Q: What does GGA-PBE give for BaMnZn2 (P4/mmm) (spins alternating (110) planes)?
A: The D_calc is 6.013 g/cm3 and the mean nearest-neighbour distance is 2.848 Å.

Q: What does GGA-PBEsol give for Hf2VTiO8 (P-4m2)?
A: The D_calc is 8.003 g/cm3, the mean nearest-neighbour distance is 1.976 Å, the unit-cell edge length a is 3.454 Å, the lattice parameter c is 10.15 Å and the mean bond length between the V site and its 4 nearest neighbours is 1.946 Å.

Task: estimate the GGA-PBEsol result for alpha-LaC2.
Answer: D_calc 5.476 g/cm3, mean nearest-neighbour distance 1.736 Å, unit-cell edge length a 3.890 Å, lattice parameter c 6.528 Å and mean bond length between the La site and its 10 nearest neighbours 2.784 Å
In the lab, it shows a density of 5.29 g/cm³ (tetragonal, 298 K) and a = 3.932, c = 6.574 Å (tetragonal CaC2-type, powder XRD).

Q: What does r²SCAN give for ZrNbRe2 (C2/m)?
A: The D_calc is 13.77 g/cm3, the mean nearest-neighbour distance is 2.767 Å, the unit-cell edge length a is 5.622 Å, the cell length b is 8.998 Å, the lattice parameter c is 2.828 Å and the β (conventional cell) is 110.3 deg.

Task: estimate the rev-vdW-DF2 result for ordered W0.25Mo0.75Se2 (Pmm2).
Answer: D_calc 7.438 g/cm3, mean nearest-neighbour distance 2.541 Å, unit-cell edge length a 3.303 Å, cell length b 13.04 Å, lattice parameter c 5.721 Å and mean bond length between the Se site and its 3 nearest neighbours 2.541 Å

Task: estimate the GGA-PBEsol result for ordered KTa0.5Nb0.5O3 (R3m) (at 6 GPa).
Answer: D_calc 6.043 g/cm3, mean nearest-neighbour distance 2.130 Å and mean bond length between the K site and its 6 nearest neighbours 2.788 Å

Task: estimate the rev-vdW-DF2 result for B2CTe (P3m1).
Answer: D_calc 5.273 g/cm3, mean nearest-neighbour distance 1.804 Å, unit-cell edge length a 3.081 Å, lattice parameter c 6.175 Å and mean bond length between the Te site and its 3 nearest neighbours 2.238 Å

Task: estimate the GGA-PBE result for GaAlNAs (Pmm2).
Answer: D_calc 4.647 g/cm3, mean nearest-neighbour distance 2.115 Å, unit-cell edge length a 3.526 Å, cell length b 3.677 Å, lattice parameter c 5.115 Å and mean bond length between the As site and its 4 nearest neighbours 2.401 Å

Q: What does GGA-PBEsol give for Ti3NbO8 (P-4m2)?
A: The D_calc is 5.120 g/cm3, the mean nearest-neighbour distance is 1.922 Å, the unit-cell edge length a is 3.410 Å, the lattice parameter c is 10.16 Å and the mean bond length between the Ti site and its 4 nearest neighbours is 1.927 Å.

Q: What does GGA-PBE give for ordered Si0.5Sn0.5O2 (Cmmm)?
A: The D_calc is 5.708 g/cm3, the mean nearest-neighbour distance is 1.854 Å, the unit-cell edge length a is 6.328 Å, the cell length b is 6.506 Å, the lattice parameter c is 2.979 Å and the mean bond length between the Si site and its 6 nearest neighbours is 1.846 Å.

Task: estimate the GGA-PBEsol result for ordered PtP1.75Sb0.25 (R3).
Answer: D_calc 9.518 g/cm3, mean nearest-neighbour distance 2.292 Å, unit-cell edge length a 8.286 Å, lattice parameter c 9.850 Å and mean bond length between the P site and its 4 nearest neighbours 2.375 Å

Task: estimate the GGA-PBE result for Ga3BAs4 (R3m).
Answer: D_calc 5.071 g/cm3, mean nearest-neighbour distance 2.333 Å, unit-cell edge length a 3.910 Å, lattice parameter c 38.55 Å and mean distance between the As site and its first-shell neighbors 2.395 Å

Q: What does GGA-PBEsol give for Ca2TiNbSe6 (P-3m1)?
A: The D_calc is 4.942 g/cm3, the mean nearest-neighbour distance is 2.670 Å, the unit-cell edge length a is 6.830 Å, the lattice parameter c is 5.778 Å and the mean bond length between the Ca site and its 12 nearest neighbours is 3.427 Å.

Q: What does GGA-PBEsol give for Mn6MgInC2 (Fm-3m) (spins alternating (111) planes)?
A: The D_calc is 7.132 g/cm3 and the mean nearest-neighbour distance is 2.081 Å.

Task: estimate the GGA-PBEsol result for Ti3PdSi4 (Pm).
Answer: D_calc 5.163 g/cm3, mean nearest-neighbour distance 2.462 Å, unit-cell edge length a 4.934 Å, cell length b 3.674 Å, lattice parameter c 6.429 Å and β (conventional cell) 90.48 deg

Q: What does GGA-PBEsol give for Zr2SiC3 (Cm)?
A: The D_calc is 5.667 g/cm3, the mean nearest-neighbour distance is 1.870 Å, the unit-cell edge length a is 10.63 Å, the cell length b is 2.947 Å, the lattice parameter c is 5.282 Å and the β (conventional cell) is 119.2 deg.

Task: estimate the GGA-PBEsol result for TiCrAlC (P3m1) (P3m1 order with 33% unlike pairs).
Answer: D_calc 4.779 g/cm3, mean nearest-neighbour distance 2.173 Å, unit-cell edge length a 2.916 Å and lattice parameter c 26.20 Å

Q: What does GGA-PBEsol give for Sr2InPO6 (Fm-3m)?
A: The D_calc is 6.066 g/cm3, the mean nearest-neighbour distance is 1.971 Å, the unit-cell edge length a is 7.700 Å and the mean bond length between the P site and its 6 nearest neighbours is 1.734 Å.

Q: What does GGA-PBEsol give for Co2PdSi6 (P-3m1)?
A: The D_calc is 5.333 g/cm3, the mean nearest-neighbour distance is 2.296 Å, the unit-cell edge length a is 3.783 Å, the lattice parameter c is 9.871 Å and the mean bond length between the Pd site and its 8 nearest neighbours is 2.493 Å.

Task: estimate the GGA-PBEsol result for hcp Cu (P63/mmc).
Answer: D_calc 9.289 g/cm3, mean nearest-neighbour distance 2.512 Å, unit-cell edge length a 2.512 Å, lattice parameter c 4.156 Å and mean bond length between the Cu site and its 12 nearest neighbours 2.523 Å
In the lab, Cu (Fm-3m) shows a density of 8900 kg/m³ (300 K).

Q: What does GGA-PBEsol give for Ru5NiGe3Si3 (Imm2)?
A: The D_calc is 9.358 g/cm3, the mean nearest-neighbour distance is 2.530 Å, the unit-cell edge length a is 4.178 Å, the cell length b is 12.53 Å, the lattice parameter c is 5.871 Å and the mean distance between the Ru site and its first-shell neighbors is 2.649 Å.

Q: What does GGA-PBE give for ordered Cd0.5Mg0.5Te (P3m1)?
A: The D_calc is 4.599 g/cm3, the mean nearest-neighbour distance is 2.838 Å, the unit-cell edge length a is 4.644 Å, the lattice parameter c is 30.30 Å and the mean bond length between the Mg site and its 4 nearest neighbours is 2.826 Å.

Task: estimate the GGA-PBE result for ThCr2Si2-type BaCo2As2 (I4/mmm).
Answer: D_calc 6.722 g/cm3, mean nearest-neighbour distance 2.552 Å, unit-cell edge length a 3.984 Å, lattice parameter c 12.61 Å and mean bond length between the Co site and its 4 nearest neighbours 2.336 Å
When BaCo2As2 (I4/mmm) is measured, a = 3.957, c = 12.67 Å (ThCr2Si2-type body-centred tetragonal, diffraction).

Q: What does r²SCAN give for ordered Cd0.5Zn0.5O (P-6m2)?
A: The D_calc is 6.367 g/cm3, the mean nearest-neighbour distance is 2.137 Å, the unit-cell edge length a is 3.702 Å, the lattice parameter c is 4.610 Å and the mean bond length between the Cd site and its 5 nearest neighbours is 2.204 Å.

Task: estimate the GGA-PBEsol result for CoPtNi6 (Fm-3m).
Answer: D_calc 11.34 g/cm3, mean nearest-neighbour distance 2.503 Å, unit-cell edge length a 7.080 Å and mean bond length between the Co site and its 12 nearest neighbours 2.503 Å

Task: estimate the PBE+D3(BJ) result for ordered NbS1.5Se0.5 (R3m).
Answer: D_calc 5.237 g/cm3, mean nearest-neighbour distance 2.485 Å, unit-cell edge length a 3.329 Å, lattice parameter c 35.77 Å and mean bond length between the Nb site and its 6 nearest neighbours 2.498 Å

Task: estimate the GGA-PBEsol result for Hf4Se7Te (Cm).
Answer: D_calc 7.633 g/cm3, mean nearest-neighbour distance 2.669 Å, unit-cell edge length a 12.62 Å, cell length b 7.452 Å, lattice parameter c 9.021 Å and β (conventional cell) 134.4 deg

Q: What does rVV10 give for PdWS2Se2 (Cm)?
A: The D_calc is 6.759 g/cm3, the mean nearest-neighbour distance is 2.439 Å, the unit-cell edge length a is 12.98 Å, the cell length b is 3.402 Å, the lattice parameter c is 6.198 Å and the β (conventional cell) is 113.1 deg.

Q: What does GGA-PBE give for NaCl-type WN?
A: The D_calc is 15.88 g/cm3, the mean nearest-neighbour distance is 2.179 Å, the unit-cell edge length a is 4.358 Å and the smallest separation between any tungsten atom and another atom is 2.179 Å.
Experiment gives WN (Fm-3m) a = 4.12 Å (cubic, powder X-ray diffraction). Experiment gives WN (hexagonal, P-6m2) a density of 15940 kg/m³.

Task: estimate the GGA-PBE result for ordered Sn0.5Si0.5S2 (F-43m).
Answer: D_calc 1.516 g/cm3, mean nearest-neighbour distance 2.186 Å, unit-cell edge length a 10.64 Å and mean distance between the S site and its first-shell neighbors 2.128 Å

Task: estimate the GGA-PBEsol result for Ta7CrN8 (P-3m1).
Answer: D_calc 14.41 g/cm3, mean nearest-neighbour distance 2.179 Å, unit-cell edge length a 5.746 Å, lattice parameter c 5.764 Å and mean bond length between the Ta site and its 6 nearest neighbours 2.203 Å

Task: estimate the GGA-PBE result for Lu2CoZn4Pb4 (Pmm2).
Answer: D_calc 10.32 g/cm3, mean nearest-neighbour distance 2.868 Å, unit-cell edge length a 4.399 Å, cell length b 4.525 Å, lattice parameter c 12.12 Å and mean distance between the Lu site and its first-shell neighbors 3.227 Å